First-principles data

DFT (PBEsol) predicts that MgZnO2 (space group P-4m2, tetragonal) ([110], [001] shear strain component = +1.8%) has a wavenumber of the lowest-lying optical phonon at the Brillouin zone centre (negative if imaginary) of 111.0 cm-1.
rigid-ion Morse (force field) predicts that CoAl2O4 (space group Fd-3m, cubic) (uniaxially strained by -1.2% along [110]) has an E_strained − E_unstrained of 1.000 meV atom⁻¹ and a uniaxial stress (+ tensile, − compressive) of -2.882 GPa.
DFT (PBEsol) predicts that TaRhCo2 (space group P4/mmm, tetragonal) has an elastic constant C13 of 197.8 GPa, an elastic constant C33 of 416.2 GPa, an elastic constant C44 of 195.2 GPa, a Drude ħω_p (rms average over x, y and z) of 4.638 eV, an in-plane Drude plasma frequency of 4.573 eV and a free-carrier plasma energy in the c direction of 4.764 eV.
When unstrained ZnGeN2 (Pna21) is measured, the volume is 11.40 Å³/atom (diffraction). PET-OMAD-S (machine-learned potential) gives ZnGeN2 (space group R-3m, rhombohedral) (+0.5% (10-10) biaxial strain) a volume of 9.5 A^3/atom.
r²SCAN+rVV10 predicts that InAl4Sb5 (space group R3m, rhombohedral) (at 1 GPa) has an orientationally averaged effective hole mass (harmonic average) of 0.209 m₀.
Experiment gives VO2 (P42/mnm) a volume of 9.77 Å³/atom (diffraction). PET-OMat-S (machine-learned potential) gives rutile VO2 (space group P42/mnm) a volume of 10.3 A^3/atom.
PET-OMAD-S (machine-learned potential) predicts that In3Al3AsSb5 (space group Pm) (remark: without LO-TO splitting) has a highest Γ-point phonon frequency of 325 cm-1.
DFT (PBE) predicts that Mn2CoNi (space group P4/mmm, tetragonal) (remark: without LO-TO splitting) has a highest Γ-point phonon frequency of 283 cm-1.
Experiment gives unstrained As2S3 (amorphous) an optical gap of 2.22 eV. HSE06@PBE gives As2S3 (space group P-1) (-2.25% uniaxial strain along [100]) a calculated band gap of 2.49 eV.
MACE-MPA-0 (machine-learned potential) gives Li2PbSn (space group P4/mmm) (+3% uniaxial strain along [110]) an E_strained − E_unstrained of 1.279 meV atom⁻¹ and a uniaxial stress (+ tensile, − compressive) of 0.582 GPa.
In the lab, Tl2Ba2CuO6 (Cmce) shows a volume of 15.87 Å³/atom (diffraction). PBE+D3 predicts that orthorhombic Tl2Ba2CuO6 (space group Cmce, orthorhombic) has a volume of 16.6 A^3/atom.
RPBE gives GaSb-I (-4.5% (111) biaxial strain) a volume of 28.8 A^3/atom.
DFT (PBE) predicts that Ge2Sb2SeTe4 (space group Cm) (remark: doubtful: the gap is so narrow that the bands may be inverted) has an orientationally averaged effective hole mass (harmonic average) of 0.152 m₀.
mBJ predicts that Hf3Si3N8 (space group R3, rhombohedral) has an orientationally averaged effective hole mass (harmonic average) of 2.093 m₀.
DFT-LDA gives Al2NP (space group R3m, rhombohedral) a volume of 14.6 A^3/atom.
DFT (PBEsol) gives Cd4S3Te (space group P3m1, trigonal) a wavenumber of the lowest-lying optical phonon at the Brillouin zone centre (negative if imaginary) of 23.30 cm-1.